First-principles data

Rh2CoGa (P4/mmm, no. 123); r2SCAN meta-GGA; relative change in magnetic moment per unit volumetric strain, (dM/M)/(dV/V) 0.25; bulk modulus (K) 216 GPa
Nb3Ni2 (I4/mmm, no. 139); r2SCAN meta-GGA; ε″ (interband, 3 eV) 25; ε″ (interband, 5 eV) 13
SrLaSn6 (P4/mmm); r2SCAN meta-GGA; occupation n_5p per Sn atom 2.5; band center ε_5p − EF of occupied Sn states -2.69 eV
Sr3Zn4Sn4 (Immm, no. 71); r2SCAN meta-GGA; σ_abs/V for a small spherical nanoparticle in water at λ = 400–700 nm 13 μm²/μm³; σ_abs/V for a small spherical nanoparticle in water at λ = 700–1350 nm 5.5 μm²/μm³
VCo2Zn (P4/mmm, no. 123); r2SCAN meta-GGA; Bader partial charge averaged over V sites 1.02 e; Bader partial charge averaged over Co sites -0.55 e; Bader partial charge averaged over Zn sites 0.07 e
Ba4TiP4 (P4_2/nmc, no. 137); r2SCAN+rVV10; formation energy -1.3 eV per atom
CaV2O4 (P2_1/m, no. 11); r2SCAN+U; largest magnetic moment from the spin density integrated over an atomic sphere 1.48 μB; E(best non-AM order) − E(best AM order) -13 meV per magnetic atom; vs experiment: CaV2O4 (low-temperature monoclinic distorted CaFe2O4 type, P21/c): ordered moment = 1.3 μB (single crystal, for V, 4.2 K, zero-field 51V NMR)
LaBi3Ni4O12 (P1, no. 1); r2SCAN+U shifted to the HSE06 gap; n (λ = 589 nm, E at 44° to a) 2.62; refractive index for 589 nm light polarised at an angle of 47° to the b-axis 2.86; refractive index (589 nm, 16° from c) 3.31
NaIn(BF4)2 (P-3, no. 147); r2SCAN meta-GGA; absolute value of the nuclear quadrupole coupling constant of indium 5.06 MHz; highest pure quadrupole resonance frequency of indium 0.843 MHz; principal component of the electric field gradient at the boron site 0.051 ×10²¹ V/m²; quadrupole asymmetry parameter for boron 0.00; absolute value of the nuclear quadrupole coupling constant of boron 0.050 MHz; highest pure quadrupole resonance frequency of boron 0.025 MHz
ordered W0.5Mo0.5Mn2 (F-43m, no. 216); r2SCAN meta-GGA; absolute local spin moment on Mn including SOC 2.82 μB
NbPd9Ga2 (P4/mmm, no. 123); r2SCAN meta-GGA; average Bader volume of Nb 12.4 Å³; average Bader volume of Pd 15.7 Å³; average Bader volume of Ga 12.3 Å³
ScZn2 (P63/mmc); r2SCAN meta-GGA; average volume per atom 17 Å3/atom